Computed values

formula, symmetry, system, functional, computed largest eigenvalue gap in the neighborhood of the Fermi level [eV], computed electronic gap between occupied and empty levels [eV], measured
ordered WS1.5Se0.5, R3m, "Cl at the S position (site 1 of 3), 1 in 12", PBE+D3(BJ), 0.539, 0.000, -
ordered MoS0.75Se1.25, P3m1, -, DFT-PBEsol, 0.207, 0.207, -
ordered CdSe0.375Te0.625, Pm, -, DFT-HSE06, 1.146, 1.146, -
ordered Sn0.5Si0.5C, I-42d, "Pb at the Sn position, 1 in 8", HSE06@PBE, 2.108, 2.108, -
YSc2InN4, P2/m, "O at the N position (next to 1 In, 3 Sc and 2 Y), 6.25% O", DFT-r2SCAN, 1.364, 0.000, -
Ba2ZnTeO6, I4/mmm, -, DFT-PBEsol, 0.676, 0.676, "Ba2ZnTeO6 (12-layer polytype, R-3m): band gap 3.52 eV (powder, UV-visible absorption)"
yttrium niobate, P2/c, -, mBJ, 4.205, 4.205, YNbO4 (C2/c): optical gap 4.3 eV (luminescence excitation spectrum)
ordered Ge2.5Si0.5N4, F-43m, "neutral missing N atom (next to 3 Ge and 1 Si), 28-atom cell", DFT (LDA), 0.321, 0.000, -
B2NP, P3m1, -, HSE06@PBE, 1.274, 1.274, -
Ge3Si4, Imm2, -, DFT-r2SCAN, 0.527, 0.527, -
ordered MoS1.5Te0.5, P3m1, "neutral S self-interstitial, 24-atom cell", r²SCANh, 0.482, 0.482, -
MgSiN2, P3m1, "S substituting for N (3-fold site), 1 in 18", r²SCAN0+D4, 2.763, 0.000, undoped MgSiN2 (Pna21): band gap 5.6 eV (X-ray emission and absorption)
HfZrTi2O8, P2, "neutral O vacancy (site 1 of 4), 24-atom cell", DFT-r2SCAN, 2.821, 0.444, -
ordered In0.6Al0.4N, R3m, "Ti at the In position (site 2 of 3), 1 in 12", r²SCAN+rVV10, 0.690, 0.000, "In0.6Al0.4N (alloy, P63mc): optical gap 2.3 eV (film, 298 K, apparent gap, high residual carrier concentration, optical transmittance)"
ordered Mg0.5Zn0.5O, P3m1, "N at the O position (next to 1 Mg and 3 Zn), 5.56% N", DFT-PBEsol, 1.340, 0.045, Mg0.5Zn0.5O (alloy): band gap 4.5 eV (film)
rutile germania, -, "neutral O self-interstitial, under -0.5% of biaxial strain in the (001) plane, 24-atom cell", HSE06@PBE, 3.527, 3.527, "undoped GeO2 (rutile, P42/mnm): band gap 4.68 eV"
potassium chloride, -, -, DFT-r2SCAN, 5.826, 5.826, band gap 8.4 eV (direct)
C, Fd-3m, "neutral C vacancy, 54-atom cell", DFT-r2SCAN, 2.194, 0.000, "undoped C (diamond, Fd-3m): band gap 5.47 eV (300 K)"
InGaAlAs3, P3m1, "neutral missing Al atom, 24-atom cell", DFT-r2SCAN, 0.537, 0.000, -
Sb6SSe2Te6, Cm, "neutral S-on-Se antisite, 30-atom cell", HSE06@PBE, 0.878, 0.878, -
SnZnS2, R-3m, -, DFT (LDA), 0.586, 0.586, -
NaIO2F2, Cmcm, "Pb substituting for Na, 1 in 4", WC, 2.318, 0.000, -
ordered MnSe0.5Te0.5, Cm, "neutral missing Se atom, 32-atom cell", DFT-PBE, 0.589, 0.589, "MnSe0.5Te0.5 (alloy, P63mc): band gap 2.7 eV (film, UV-visible optical transmission)"
SnGeSiN4, Imma, -, DFT-PBE, 1.798, 1.798, -